| Compound | Space group | Case | Method | Remark | Cell volume per atom [Å³ per atom] | expt. |
|---|---|---|---|---|---|---|
| ordered AgInSe₁.₂₅S₀.₇₅ | P1 | - | DFT-r2SCAN | - | 26.7 | - |
| ZnPdNiLa₂ | Imm2 | - | MACE-MPA-0 (machine-learned potential) | - | 22.1 | - |
| InRh₂Mn | P4/mmm | (001) biaxial strain, ε = +2% | DFT-r2SCAN | - | 15.6 | - |
| rock-salt LiBr | Fm-3m | - | PET-OMAD-S (machine-learned potential) | - | 19.8 | volume 20.81 Å³/atom (diffraction) |
| AuPd₂Pt | P4/mmm | - | rMS-RPBEl | - | 15.3 | - |
| MoHgBa₂O₆ | Fm3̄m | - | r2SCAN+rVV10 | - | 14.9 | - |
| InCd₂Sc₃ | P4/mmm | (100) biaxial strain, ε = -1.2% | DFT-r2SCAN | - | 21.9 | - |
| H₄MnO₂Cl₂ | C2/m | +1.5% uniaxial deformation along [001] | DFT-r2SCAN | not the ground state | 12.9 | unstrained H4MnO2Cl2 (C2/m): volume 13.22 Å³/atom (diffraction) |
| Se2S | C2 | - | r2SCAN+D3(BJ) | - | 26.3 | - |
| NbV2Sb | Cmcm | - | DFT-r2SCAN | - | 17.1 | - |
| Fe₂AgSbTe₄ | I4̄2m | - | SevenNet-l3i5 (machine-learned potential) | not the ground state; doubtful: it relaxed to a cell whose proportions differ from the given one's by over 8% | 28.0 | - |
| PS₂ | P4₂nm | - | r2SCAN+D3(BJ) | - | 29.2 | - |
| C₁₃H₁₀N₄S₅ | C2 | - | PET-OMat-S+D3(BJ) (machine-learned potential) | - | 12.0 | - |
| Mg3SSe2 | P3m1 | - | DFT-r2SCAN | - | 24.9 | - |
| Lu₆Se₅ | C2/m | - | DFT-r2SCAN | - | 23.2 | - |
| Pt₅MgP | P4/mmm | - | DFT-r2SCAN | - | 15.2 | - |
| ordered Sn₀.₂₅Ge₀.₇₅O₂ | C2/m | - | DFT-PBEsol | - | 10.1 | - |
| Pd₁₈Cr₂MgLi₃ | I4mm | - | DFT-r2SCAN | not the ground state | 14.6 | - |
| CdHg₅S₃Se₃ | P3m1 | - | Stillinger-Weber (force field) | - | 26.5 | - |
| Co₅Mo | Cmmm | - | DFT-r2SCAN | - | 11.3 | - |
| Mn2Au4Ni3 | C2/m | - | DFT-PBEsol | - | 14.0 | - |
| PtTa₄Ti₅ | P4/mmm | - | MACE-MPA-0 (machine-learned potential) | - | 17.1 | - |
| CoRu | Pmma | - | PET-OMat-S (machine-learned potential) | - | 12.1 | - |
| FeN₃O₃Br | P6₃mc | pressure: 3 GPa | r2SCAN+rVV10 | - | 14.8 | - |